compound, symmetry, case, method, remark, result, experimental value
MgZnBr4, -, "sheet, on the lattice of MgCdBr4", HSE03, -, calculated bandgap energy 4.60 eV, -
grattarolaite (Fe3PO7), -, -, r²SCAN, not the ground state, cell volume per atom 11.8 Å^3/atom, volume 11.54 Å³/atom (diffraction)
InB5N6, P-6m2, -, PBE+D3(BJ), -, cell volume per atom 11.2 Å^3/atom, -
WCrP2Cl2, P-6m2, under 1 GPa, rev-vdW-DF2, -, lattice constant a 2.953 Å; length of lattice vector c 12.72 Å; density 6.374 g/cm^3; mean nearest-neighbour (NN) spacing 2.438 Å; shortest center-to-vertex distance in the Cl coordination polyhedron 2.523 Å; longest Cl bond length in the first coordination shell 2.523 Å, -
Sn2S3Se, -, sheet, GGA-PBE, doubtful, EA 4.95 eV, -
Bi2SeTe2, R-3m, -, MACE-MPA-0 (machine-learned potential), doubtful: it includes the strain energy of another functional's geometry, formation enthalpy -0.32 eV per atom, "formation enthalpy -101.6 kJ/mol, or -0.2106 eV/atom (powder, 298 K, EMF of concentration cells)"
Si3Ge8C, Pm, -, LDA, -, mean radius of the first coordination shell around the silicon site 2.300 Å, -
AgCu4NiSn2, R3m, under 8 GPa, GGA-PBEsol, -, average DOS within approximately ±0.2 eV of the Fermi level 0.292 states/eV per atom, -
CdHgSTe, P4/mmm, -, PET-MAD-S 1.6 (machine-learned potential), -, cell volume per atom 24.7 Å^3/atom, -
LiI, P6_3mc, -, MACE-MPA-0+D3(BJ) (machine-learned potential), -, lowest zone-centre optic mode frequency (negative when imaginary) 28.16 cm-1, -
In2NAs, Pmn2_1, biaxially strained by +3.6% in the (001) plane, GGA-PBE, -, lowest zone-centre optic mode frequency (negative when imaginary) 43.28 cm-1, -
GeO2, C2/c, -, GGA-PBE, -, formation enthalpy -1.59 eV per atom, GeO2 (phase not stated): formation enthalpy -535 kJ/mol
PbGeO2, Cmc2_1, at the lattice parameters of SnGeO2, rev-vdW-DF2, -, mean nearest-neighbour (NN) spacing 2.010 Å; average distance from the Pb site to its 4 nearest neighbors 2.426 Å, -
MgZnGe2O6, R3, -0.8% [11-20] uniaxial strain, GGA-PBEsol, -, cell volume per atom 9.9 Å^3/atom, -
rhombohedral BaTiO3, R3m, biaxially strained by -1.6% in the (0001) plane, GGA-PBE, -, lattice constant a 5.647 Å; length of lattice vector c 7.118 Å; density 5.909 g/cm^3; mean nearest-neighbour (NN) spacing 2.057 Å; shortest center-to-vertex distance in the Ti coordination polyhedron 1.873 Å; longest Ti bond length in the first coordination shell 1.873 Å, "unstrained BaTiO3 (R3m): a = 5.654, c = 6.954 Å (diffraction); unstrained BaTiO3 (tetragonal, P4mm): density 6.06 g/cm³ (single crystal, 299 K)"
AlIn4GaTe3Se3, -, "sheet, +0.75% biaxial strain in its plane", GGA-PBEsol, doubtful, ionisation energy 5.52 eV, -
NiCu3As2, P-4m2, -, RPBE, -, average DOS within approximately ±0.2 eV of the Fermi level 0.394 states/eV per atom, -
GdAuAsSb, P4/nmm, -, PBE+U, -, formation enthalpy -0.68 eV per atom, -
monoclinic AlNbO4, C2/m, -1.2% [100] uniaxial strain, GGA-PBEsol, -, total energy per atom referenced to zero strain 1.298 meV/atom; uniaxial stress σ (positive in tension) -2.740 GPa, -
TaVS5, Amm2, at the lattice parameters of TaNbS5, vdW-DF-cx, -, average DOS within approximately ±0.2 eV of the Fermi level 0.664 states/eV per atom; electron spin polarization in an energy window around E_F 33.76 %; highest spin magnetic moment among all atomic sites 0.918 Bohr magnetons, -
ScCu2InO4, C2/m, biaxially strained by +3.6% in the (100) plane, GGA-PBEsol, -, longest O bond length in the first coordination shell 1.818 Å; out-of-plane strain normal to (100) -2.298 %, -
HfAu, Pm-3m, -, GGA-PBE, -, cell volume per atom 19.6 Å^3/atom, -
In2GaAs2Sb, Cm, biaxially strained by -0.8% in the (100) plane, GGA-PBEsol, -, total energy per atom referenced to zero strain 1.252 meV/atom; average in-plane stress (tensile positive) -0.857 GPa, -
HfZr3O8, I-42m, +1% [110] uniaxial strain, GGA-PBEsol, -, cell volume per atom 11.1 Å^3/atom, -